DFT results

Ca₂FeTaO₆ (space group #123); DFT (PBE); density of states within about 0.2 eV of the Fermi energy 0.279 states/eV per atom; DOS spin polarization near EF -51.52 %
PbB₂GeO₆ (space group #148), under biaxial strain of +3% in the (0001) plane; DFT (PBEsol); V/N 11.2 Å³/atom
ordered Nb₀.₅Ta₀.₅Mo (space group #123); PET-OMAD-S (machine-learned potential); stiffness matrix element C44 40.98 GPa; Voigt-Reuss-Hill Poisson ratio ν_VRH 0.379; polycrystalline longitudinal elastic wave velocity vl 4.871 km/s; speed of sound (shear waves, polycrystal) 2.151 km/s; ΘD (elastic) 285.1 K
ordered Sn₀.₅Si₀.₅O₂ (space group #31); DFT (r2SCAN); calculated direct band gap 2.851 eV
Cr₂Te₃ (space group #148); DFT (PBE); density of states within about 0.2 eV of the Fermi energy 0.284 states/eV per atom; DOS spin polarization near EF 82.80 %; max. atomic spin moment ms 2.965 Bohr magnetons [experiment: Cr2Te3 (P-31c): ordered moment 2.78 μB (for Cr, the largest of three Cr sites, by neutron scattering, on a single crystal)]
Zr₂CN (space group #123); SevenNet-0 (machine-learned potential); GH 124.8 GPa; Young's modulus E in the Hill approximation 319.1 GPa; stiffness matrix element C11 393.2 GPa; stiffness matrix element C12 191.3 GPa; stiffness matrix element C13 126.0 GPa; stiffness matrix element C33 485.8 GPa
LaAlH₆ (space group #166), under biaxial strain of +0.5% in the (0001) plane; MACE-MPA-0+D3(BJ) (machine-learned potential); V/N 9.5 Å³/atom
MgCdF4 (space group Cmmm), -0.5% biaxial strain in the (001) plane; DFT (PBEsol); V/N 13.0 Å³/atom
trirutile CoTa₂O₆, [100] axis strained uniaxially by +1.5%; MACE-MPA-0 (machine-learned potential); V/N 11.9 Å³/atom [experiment: unstrained CoTa2O6 (P42/mnm): volume 11.43 Å³/atom (diffraction)]
Nb₂CN (space group #123); optB88-vdW; density of states within about 0.2 eV of the Fermi energy 0.445 states/eV per atom; mean Fermi velocity ⟨vF⟩ 7.748 10⁵ m/s
SrCu₂As₂ (space group #164); DFT (PBEsol); density of states within about 0.2 eV of the Fermi energy 0.660 states/eV per atom
TiSiO₄ (space group #216); AM05; V/N 20.7 Å³/atom
Ge3Si3N8 (space group Imm2), +0.75% biaxial strain in the (100) plane; DFT (r2SCAN); V/N 9.2 Å³/atom
GeSe, atomically thin sheet; hybrid DFT (HSE06); ionization potential (IP) 4.81 eV
GeSi₈C₃ (space group #8); GFN1-xTB (tight binding); V/N 17.2 Å³/atom
CsH (space group #221); HSE06@PBE; calculated Eg 3.64 eV [experiment: CsH (Fm-3m): band gap 4.4 eV (at zero pressure)]